First-principles data

In experiments on CaMg2N2 (P-3m1), the band gap is 3.25 eV (powder, optical reflectance).
Task: estimate the r2SCAN result for CaMg2N2 (calcium magnesium nitride) [P-3m1].
Answer: calculated smallest valence-to-conduction band separation at the same k-point 2.77 eV

Q: What does HSE06 give for Fe2BaAsP [I4mm]?
A: The calculated smallest valence-to-conduction band separation at the same k-point is 0.45 eV.

Q: What does r²SCAN+rVV10 give for Tl2RbCsTe2 [P-3m1]?
A: The calculated smallest valence-to-conduction band separation at the same k-point is 1.98 eV and the calculated band-gap energy (incl. SOC) is 1.23 eV.

Q: What does HSE06 give for MgAc2H8 [Imm2]?
A: The calculated smallest valence-to-conduction band separation at the same k-point is 3.46 eV, the calculated band-gap energy (incl. SOC) is 2.89 eV and the calculated direct gap Eg,dir with spin-orbit coupling included is 3.44 eV.

Q: What does HSE06 give for CaTiW(PO4)3 [Cc]?
A: The calculated smallest valence-to-conduction band separation at the same k-point is 1.82 eV.

Task: estimate the HSE06 result for NbTiO4 [P21/c].
Answer: calculated smallest valence-to-conduction band separation at the same k-point 1.12 eV

Task: estimate the HSE06 result for URb2S2Br2 [I4/mmm].
Answer: calculated smallest valence-to-conduction band separation at the same k-point 2.51 eV

Q: What does HSE06 give for Rb3NdB2O6 [P-3m1] (remark: 4f levels left out)?
A: The calculated smallest valence-to-conduction band separation at the same k-point is 4.38 eV.